With a Pourbaix diagram (r²SCAN, with tabulated energies of ions and oxides), we obtain for Cu4 Pd1 Pr1 (F-43m, No. 216) (pH: 7) an energy above the Pourbaix hull at pH = 7 and E = 1.23 V of 2.58 eV/atom, an atomic fraction lost to dissolution or gas evolution at pH 7 and 1.23 V (excluding O and H) of 0.0 % and a volume of oxygen-bearing solid decomposition products relative to the original volume at 1.23 V and pH 7 of 1.7.